Simulation summary

scandium gallium aluminum sulfide (ScGa₂AlS₆) (R3)
functional: PBEsol
reciprocal of the direction-averaged inverse hole effective mass: 0.867 mₑ
shear modulus (VRH average): 30.15 GPa
E_Hill: 81.57 GPa
elastic constant C11: 146.3 GPa
elastic constant C12: 76.43 GPa

strontium calcium titanium oxide (SrCaTi₂O₆) (I4mm)
functional: PBEsol
V/N: 11.8 A^3/atom

tin zinc sulfide (SnZnS₂) (Pm), biaxial ε_∥ = -4.5%, (010) plane
functional: rev-vdW-DF2
V/N: 23.1 A^3/atom

GeSi₂ (Cm), -0.8% uniaxial strain parallel to [010]
functional: GFN1-xTB (tight binding)
strain energy: 0.523 meV atom⁻¹
stress along the uniaxial loading direction (positive for tension): -0.837 GPa

Mn₄Na₄PAs₃ (P4mm), biaxial ε_∥ = -0.8%, (100) plane
functional: PBEsol
V/N: 18.3 A^3/atom

Ga3AlN2AsP (Cm), +0.75% biaxial strain in the (010) plane
functional: LDA
V/N: 15.5 A^3/atom

strontium hafnium titanium oxide (Sr₃HfTi₂O₉) (P4/mmm)
functional: LAK
effective mass of electrons: 0.71 mₑ

tin copper oxide (SnCuO₂) (P4mm)
functional: optB88-vdW
remark: without LO-TO splitting
top zone-centre optical mode: 514 1/cm

SiGe (R3m), biaxial ε_∥ = +2.4%, (0001) plane
functional: GFN1-xTB (tight binding)
computed bandgap energy: 0.00 eV
experiment: Si0.5Ge0.5 (alloy, amorphous): optical gap 1.45 eV (film, hydrogenated a-Si,Ge:H, about 50 at.% Ge, glow discharge, Tauc plot)

TaNbC2 (P4/mmm), -1.5% biaxial strain in the (110) plane
functional: SevenNet-l3i5 (machine-learned potential)
V/N: 11.1 A^3/atom

CaF2-type NiSi₂, +1.2% uniaxial strain parallel to [001]
functional: PBE
V/N: 13.5 A^3/atom
experiment: unstrained NiSi2 (Fm-3m): volume 13.17 Å³/atom (diffraction)

sodium titanium molybdenum oxide (Na₂TiMoO₆) (R3), biaxial ε_∥ = +1.5%, (0001) plane
functional: PET-OMAD-S (machine-learned potential)
V/N: 11.5 A^3/atom

barium strontium titanium oxide (Ba₂SrTi₃O₉) (Amm2), biaxial ε_∥ = -0.5%, (001) plane
functional: PBEsol
computed bandgap energy: 1.99 eV

cubic HfO₂ (Fm3̄m), at a pressure of 16 GPa
functional: optB88-vdW
V/N: 10.2 A^3/atom
experiment: HfO2 (Fm-3m) at ambient pressure: volume 11.15 Å³/atom (diffraction)

intermetallic ScZr₂V (Pmm2)
functional: PBE
ρ_calc: 5.457 g/cc
avg. NN distance r_NN: 3.012 angstrom
unit cell dimension a: 3.267 angstrom
lattice parameter b: 4.821 angstrom
unit-cell parameter c: 5.377 angstrom
⟨d_NN⟩ (Zr site, 12-fold coordination): 3.111 angstrom

yttrium scandium gallium nitride (YScGaN₃) (Imm2)
functional: LDA
effective mass of electrons: 0.34 mₑ

niobium tungsten oxide (NbW₃O₈), two-dimensional structure
functional: PBEsol
work function: 6.97 eV

intermetallic Li₄CaHgSn₂ (R3̄m)
functional: PBE
formation energy: -0.42 eV atom⁻¹

strontium magnesium niobium oxide (Sr₃MgNb₂O₉) (P3̄m1)
functional: PBE
V/N: 13.2 A^3/atom

Si3As4 (P31c)
functional: PBEsol
lowest ω_opt(Γ) (< 0 if imaginary): 52.60 1/cm

intermetallic Fe₂Ni₃ (I4/mmm)
functional: PBE
V/N: 11.5 A^3/atom

InGa3Te2Se2 (P3m1)
functional: PBE+D3(BJ)
reciprocal of the direction-averaged inverse hole effective mass: 0.154 mₑ
shear modulus (VRH average): 16.52 GPa
E_Hill: 41.40 GPa
elastic constant C11: 72.98 GPa
elastic constant C12: 19.86 GPa

chalcopyrite GaCuSe₂ (I4̄2d)
functional: r2SCAN
remark: doubtful: it includes the strain energy of another functional's geometry
formation energy: -0.58 eV atom⁻¹
experiment: formation enthalpy -316.6 kJ/mol

SnNbS₂Se₂ (Cm)
functional: PBE+D3(BJ)
V/N: 23.3 A^3/atom